Calculated properties

SCAN run on In2GaAl2P5 (No. 8) (remark: doubtful: it includes the strain energy of another functional's geometry) finished: formation energy per atom = -0.51 eV atom⁻¹
PET-OMAD-S (machine-learned potential) run on ordered InP0.5As0.5 (No. 160), -2.4% isotropic strain within the (0001) plane finished: E_strained − E_unstrained = 12.12 meV atom⁻¹, mean in-plane stress (negative in compression) = -3.113 GPa
DFT-PBEsol run on Rb2LiMnF6 (No. 225), in the unit cell of K2LiMnF6 finished: average nearest-neighbor distance = 2.121 Å, average distance from the Rb site to its 12 nearest neighbors = 2.818 Å
GFN1-xTB (tight binding) run on TiMo2ReS8 (Pmm2), -1% biaxial strain in the (010) plane finished: calculated electronic band gap = 0.00 eV
optB86b-vdW run on Ge5Si (No. 44) (remark: doubtful: the gap is so narrow that the bands may be crossed or inverted) finished: calculated lowest direct bandgap = 0.099 eV
PBE+SOC run on NiHgSi4 (No. 123), under 6 GPa finished: calculated electronic band gap = 0.00 eV
DFT-r2SCAN run on ordered Hf0.125Ti0.875Si (No. 8), -0.8% strain applied along the [010] axis finished: mean atomic volume = 15.0 Å³/atom
DFT-PBE run on Ag2PbO2 (No. 15) finished: crystal density = 8.094 g cm⁻³, average nearest-neighbor distance = 2.140 Å, lattice parameter along the a axis = 8.798 Å, cell length b = 9.129 Å, cell parameter along the c axis = 6.238 Å, β (conventional cell) = 131.8 ° [experimental value: b = 8.704 Å (crystal structure refinement, on the paper's own axes)]
SevenNet-0 (machine-learned potential) run on SnGeSeS3 (No. 1) finished: mean atomic volume = 28.8 Å³/atom
DFT-HSE06 run on Ca2PbBr6 (No. 164) finished: calculated lowest direct bandgap = 4.376 eV
optB88-vdW run on In4PAs2Sb (No. 38), sheared by +6.75% between the [001] and [100] axes finished: E_strained − E_unstrained = 12.77 meV atom⁻¹, shearing stress = 1.980 GPa
DFT (LDA) run on Co3NiSi4 (R3) (remark: doubtful: it includes the strain energy of another functional's geometry) finished: formation energy per atom = -0.70 eV atom⁻¹
DFT-PBEsol run on Ga4Al2P5As (Cm), -1% biaxial strain in the (001) plane finished: mean atomic volume = 20.4 Å³/atom
AM05 run on LiMnAs (No. 129) finished: mean density of states in a window of roughly ±0.2 eV centred on EF = 0.457 states/eV per atom, spin polarization near EF = 7.43 %, maximum atom-resolved spin moment = 1.751 Bohr magnetons [experimental value: LiMnAs (tetragonal, antiferromagnetic, P4/nmm): ordered moment 3.72 μB (for Mn, 1.6 K, neutron powder diffraction)]
HSE06@PBE run on HfO2 (P42/nmc), +0.75% biaxial strain in the (001) plane finished: calculated electronic band gap = 6.41 eV [experimental value: HfO2 (phase not stated): band gap 6.0 eV (gate dielectric)]
DFT-PBEsol run on MoSSe, sheet, +4.8% biaxial strain in its plane finished: CBM depth below vacuum = 4.62 eV